PBE gives GeScSbSe4 in I-4m2 a formation energy of -0.7 eV/atom.

SevenNet-l3i5 (machine-learned potential) predicts that C3NbTaTi in I4mm, tetragonal has a shear modulus (Hill average) of 172.3 GPa, a Young's modulus (Hill average) of 431.1 GPa, an elastic constant C11 of 508.5 GPa, an elastic constant C12 of 229.7 GPa, an elastic constant C13 of 130.4 GPa and an elastic constant C33 of 595.5 GPa.

PET-OMAD-S (machine-learned potential) gives AgPt6Zn in P4/mmm, tetragonal a bulk modulus of 223 GPa.

WC predicts that wurtzite Si0.5Ge0.5 in P6_3mc, hexagonal ([11-20] axis strained uniaxially by +1.2%) has a calculated band gap of 0.2 eV. Experimentally, Si0.5Ge0.5 (alloy, amorphous) has an optical gap of 1.43 eV (film, hydrogenated a-Si,Ge:H, about 50 at.% Ge, magnetron sputtered, Tauc plot).

PET-OMat-S (machine-learned potential) predicts that CoPtW6 in Pm-3, cubic has a volume of 16 Å³/atom.

r2SCAN+D3(BJ) predicts that MgO4Sn3 in Pmm2, orthorhombic (at p = 4.5 GPa) has a lattice constant a of 3.701 Å, a lattice constant b of 7.533 Å, a lattice constant c of 4.417 Å, a density of 5.993 g/cm³, a mean distance to the nearest neighbour of 2.078 Å and a mean distance from the Mg site to its 4 nearest neighbours of 1.982 Å.

PBEsol gives AlGa2InSb4 in R3m, rhombohedral ([0001] axis strained uniaxially by +3%) a calculated band gap of 0.0 eV.

PBEsol gives Al4NaZr in Pm, monoclinic a mean distance from the Zr site to its 14 nearest neighbours of 3.156 Å.

revPBE predicts that Li2InPb in Fm-3m (remark: without LO-TO splitting) has a highest zone-center phonon of 251 cm-1.

PBEsol gives hexagonal Cl3La in P6_3/m, hexagonal (-2.4% (0001) biaxial strain) an energy relative to the unstrained cell of 4.822 meV/atom and a mean in-plane stress, positive in tension of -1.163 GPa.

PBEsol predicts that CdNa2Se4Sn in C2/m, monoclinic (-2.25% (010) biaxial strain) has a lattice constant a of 13.73 Å, a lattice constant b of 4.028 Å, a lattice constant c of 6.756 Å, a density of 5.350 g/cm³, a mean distance to the nearest neighbour of 2.747 Å and a shortest distance from Se to its first shell of neighbours of 2.640 Å.

PBEsol gives NbO3Sr in Imma, orthorhombic a volume of 13 Å³/atom. Experiment gives NbO3Sr (Pnma) a volume of 13.07 Å³/atom (diffraction).

GLLB-SC gives a 2D form of MoSeTe a hole mass (harmonic mean over directions) of 0.640 m_e.

PBEsol predicts that LiRh in P-6m2, hexagonal (-1% (0001) biaxial strain) has a strain normal to the (0001) plane of 0.276 %.

MACE-MPA-0 (machine-learned potential) gives Ba2NbO6Ti in P4/mmm, tetragonal a volume of 14 Å³/atom.

PBEsol gives Pb2GaNbO6 in P4/mmm (remark: without LO-TO splitting) a highest zone-center phonon of 715 cm-1.

PBEsol gives BiNa2NbO6 in R-3, rhombohedral a hole mass (harmonic mean over directions) of 3.913 m_e.

PBE predicts that stannite Ag2CoS4Sn has a magnetic moment of 0.4 μB/atom.

PBEsol predicts that Co3Li2O8Sb in R-3m, rhombohedral has a formation energy of -1.5 eV/atom.

PET-MAD-S 1.6 (machine-learned potential) predicts that linnaeite (Co3S4) (-2% (001) biaxial strain) has a volume of 14 Å³/atom. In experiments on unstrained Co3S4 (Fd-3m), the volume is 14.84 Å³/atom (diffraction).

PET-OMAD-S (machine-learned potential) predicts that ordered CdS0.125Te0.875 in Pmmm, orthorhombic has a lowest optical phonon at the zone centre (negative if imaginary) of -31.04 cm⁻¹.

PBEsol gives KNaNb2O6 in R3, rhombohedral a calculated band gap of 2.2 eV.

LDA gives CoFeNi4Pt2 in Pmmm, orthorhombic a magnetic moment of 0.9 μB/atom.

r2SCAN gives L12 AuCu3 (+1.6% (001) biaxial strain) a density of states within about 0.2 eV of the Fermi level of 0.272 states/eV per atom, an energy relative to the unstrained cell of 2.300 meV/atom and a mean in-plane stress, positive in tension of 1.987 GPa.

PBEsol gives HfSiTi in F-43m, cubic (remark: doubtful: it includes the strain energy of another functional's geometry) a formation energy of 0.5 eV/atom.

r2SCAN predicts that wurtzite GaSb has a volume of 29 Å³/atom.

revPBE predicts that a 2D form of NbSe2 (uniaxial strain of -2.4% in the sheet plane, transverse to the shortest primitive vector) has a calculated band gap of 0.0 eV.

SevenNet-0 (machine-learned potential) gives Pt2Ni6GeSi7 in Pm a lowest optical phonon at the zone centre (negative if imaginary) of 46.82 cm⁻¹.

r2SCAN predicts that a 2D form of SeTeZr (uniaxial strain of +1% in the sheet plane, transverse to the shortest primitive vector) has a work function of 4.9 eV.

PBE predicts that ReS4W in P-6m2, hexagonal has a density of states within about 0.2 eV of the Fermi level of 0.513 states/eV per atom, a spin polarisation near the Fermi level of 20.46 % and a largest spin moment on one atom of 0.427 μB.

PBE+D3(BJ) predicts that ReSTe in R3m, rhombohedral has a density of states at the Fermi level of 0.915 states/eV per atom and a mean Fermi velocity of 2.922 10⁵ m/s.

PBE gives infinite-layer CaCuO2 (-4.5% (100) biaxial strain) a volume of 11 Å³/atom.